According to r²SCAN+rVV10, 1T'-molybdenum ditelluride has a volume of 26.1 Å³ per atom. Experiment gives MoTe2 (P63/mmc) a volume of 24.96 Å³/atom (diffraction).

At the RPBE harmonic vibrations level, Rh3Cu/Ru(0001) at −1.7% strain, 250 °C shows a C-O stretch of atop CO of 2022 cm⁻¹.